B2 GaNi; PET-OMat-S (machine-learned potential); shear modulus (Hill average) 43.26 GPa; Young's modulus (Hill average) 118.2 GPa; elastic constant C11 170.7 GPa; elastic constant C12 136.0 GPa; elastic constant C44 78.37 GPa; Poisson's ratio (Hill average) 0.366
triclinic Al2GaBN4 in P1, triclinic; PBEsol (remark: doubtful: the cells may differ in a second way, such as a distortion that only some of them made, so their differences needn't come from the stated change); mean electron effective mass 0.44 electron masses
tetragonal NiCoW8Si2 in P422, tetragonal; SevenNet-0 (machine-learned potential); formation energy -0.17 eV per atom
orthorhombic CrV3O8 in Cmmm, orthorhombic, +1.5% biaxial strain parallel to (001); PBEsol; net magnetic moment 0.40 μB per atom
orthorhombic VZrN2 in Imm2, orthorhombic; PBEsol; net magnetic moment 0.15 μB per atom
B2AsSb in R3m, +2% uniaxial strain along [0001]; HSEsol; calculated smallest direct gap 2.336 eV
monoclinic NiRuGe2 in P2_1, monoclinic, -2.4% biaxial strain parallel to (010); PET-OMat-S (machine-learned potential); energy relative to the unstrained cell 9.487 meV/atom; mean in-plane stress, positive in tension -4.567 GPa
cubic SnF2 in Fm-3m, cubic; MACE-MPA-0 (machine-learned potential); volume 17.2 Å³ per atom [observed: SnF2 (P212121): volume 18.11 Å³/atom (diffraction)]
C16 NiZr2 in I4/mcm, tetragonal, -0.8% biaxial strain parallel to (001); PBE; volume 18.3 Å³ per atom [observed: unstrained NiZr2 (I4/mcm): volume 18.32 Å³/atom (diffraction)]
KCdCl3 in Pm-3m; vdW-DF-cx; formation energy -1.80 eV per atom [observed: KCdCl3 (Pnma): formation enthalpy -844.7 kJ/mol (298 K, quoted from Glushko's handbook)]
tetragonal Sb2TaReO8 in I-4, tetragonal; PBE (remark: doubtful); net magnetic moment 0.06 μB per atom
PdAl2Ge2 in P-3m1; PET-OMat-S (machine-learned potential); volume 18.4 Å³ per atom
orthorhombic In2Ir in Fddd, orthorhombic, +0.8% biaxial strain parallel to (010); SevenNet-0 (machine-learned potential); volume 20.7 Å³ per atom
rhombohedral MgPbSeTe in R3m, rhombohedral; PET-MAD-S 1.6 (machine-learned potential); volume 27.8 Å³ per atom
monoclinic AlGa3In4N8 in Pm, monoclinic, [001]–[010] shear strain: +3%; PBE; mean electron effective mass 0.07 electron masses
tetragonal W2CaBaO8 in I-4, tetragonal, -1% biaxial strain parallel to (001); HSE06@PBE; calculated band gap 6.11 eV
rhombohedral AlSc2N3 in R3, rhombohedral; PET-OMat-S (machine-learned potential); volume 12.6 Å³ per atom
rock-salt YS in Fm-3m, cubic; LAK; formation energy -2.18 eV per atom
rhombohedral LiCsClBr in R3m, rhombohedral, at a pressure of 0.5 GPa; r2SCAN; calculated band gap 4.82 eV
TiZrC2 in P4/mmm; PBEsol; density 5.931 g/cm³; mean distance to the nearest neighbour 2.245 Å; lattice constant a 3.189 Å; lattice constant c 4.490 Å; mean distance from the Ti site to its 6 nearest neighbours 2.252 Å
Sc5Y2N7 in R-3m; PET-OMat-S (machine-learned potential); formation energy -1.88 eV per atom
rhombohedral Co8Nb2TaTi in R3m, rhombohedral, +1.5% biaxial strain parallel to (0001); MACE-MPA-0 (machine-learned potential); volume 12.9 Å³ per atom
orthorhombic TaTiO4 in Cmmm, orthorhombic; RPBE; density of states within about 0.2 eV of the Fermi level 0.520 states/eV per atom; spin polarisation near the Fermi level 48.32 %; largest spin moment on one atom 0.361 μB
In6Se5S in Cm; PET-OMat-S+D3(BJ) (machine-learned potential); formation energy -0.51 eV per atom
W in Fm-3m; LDA (VWN); density of states within about 0.2 eV of the Fermi level 1.308 states/eV per atom; mean Fermi velocity 4.837 10⁵ m/s
rhombohedral Ga4CdAs4S in R3m, rhombohedral; LDA (remark: doubtful: it includes the strain energy of another functional's geometry); formation energy -0.38 eV per atom
BaTi2O5 in C2/m; PBEsol; calculated smallest direct gap 2.389 eV
rhombohedral Ni2InYO6 in R3, rhombohedral, using the BiInNi2O6 cell parameters; PBEsol; net magnetic moment 0.14 μB per atom
cubic Zn3Mn in Pm-3m, cubic; LAK (remark: not the ground state; doubtful); volume 14.7 Å³ per atom [observed: volume 14.38 Å³/atom (diffraction)]
tetragonal Li2PCl5 in I4/m, tetragonal; HSE06@PBE; calculated band gap 0.97 eV
tetragonal HfGeO4 in P-4m2, tetragonal; r2SCAN (remark: doubtful: it includes the strain energy of another functional's geometry); formation energy -2.60 eV per atom
orthorhombic Ti2ZrHfO8 in C222, orthorhombic, +1.5% biaxial strain parallel to (001); PBE (remark: doubtful); hole mass (harmonic mean over directions) 3.043 m_e